DFT results

Formula & Space group & System & Method & Remark & Highest phonon wavenumber at q = 0 (without LO–TO splitting) [1/cm] & experiment \\
\hline
Pt$_2$FeTi & I4/mmm, no. 139 & - & EAM (force field) & without LO-TO splitting & 275 & - \\
SnNb$_3$C & Cmcm, no. 63 & - & PET-MAD-S 1.6 (machine-learned potential) & without LO-TO splitting & 625 & - \\
Cs$_2$SiH$_6$ & Fm$\bar{3}$m, no. 225 & - & DFT (PBEsol) & without LO-TO splitting & 1749 & - \\
AlNb$_5$C$_2$ & P$\bar{6}$m2, no. 187 & - & PET-OMat-S (machine-learned potential) & without LO-TO splitting & 620 & - \\
Hg$_8$SeTe$_7$ & Pmm2, no. 25 & - & Stillinger-Weber (force field) & without LO-TO splitting & 199 & - \\
C$_4$H$_8$N$_{10}$S$_8$ & P$\bar{1}$, no. 2 & - & rVV10 & without LO-TO splitting & 3235 & - \\
C$_3$H$_6$N$_6$O$_5$ & P2$_1$/c, no. 14 & P = 6 GPa & rVV10 & without LO-TO splitting & 3478 & - \\
carbon disulphide & P4$_2$/mnm, no. 136 & P = 3 GPa & PET-MAD-S 1.6+D3(BJ) (machine-learned potential) & without LO-TO splitting & 1534 & CS2 (Cmce) at ambient pressure: highest zone-centre phonon = 1530 cm⁻¹ (ATR infrared) \\